Within LAK, AgAuAl2O4 (P-6m2) (1 + 1 superlattice) is found to have a formation energy per atom of -2.19 eV per atom.
Within rVV10, Zr2WS2Se4 (P3m1) is found to have a volume of 23.3 Å3/atom.
Within MACE-MPA-0 (machine-learned potential), Ba4BiCl5 (Immm) (remark: without LO-TO splitting) is found to have a highest Γ-point phonon frequency of 166 1/cm.
Within PET-MAD-S 1.6+D3(BJ) (machine-learned potential), beta-cristobalite-type GeO2 (I-42d) (-1.2% uniaxial strain along [001]) is found to have a volume of 15.6 Å3/atom. In the lab, unstrained GeO2 (P42/mnm) shows a volume of 9.21 Å³/atom (diffraction).